Simulation summary

Calculations on the manganese nickel oxide MnNiO2 [P4/mmm] with LDA (remark: not the ground state) yield a magnetic moment of 1.34 μB/atom.
With rSCAN, we obtain for a 2D slab of C (carbon) [Fmmm] (1 ML) a work function of 4.33 eV. Measurements on C (graphene, P63/mmc) find a work function of 4.46 eV (monolayer, threshold X-PEEM).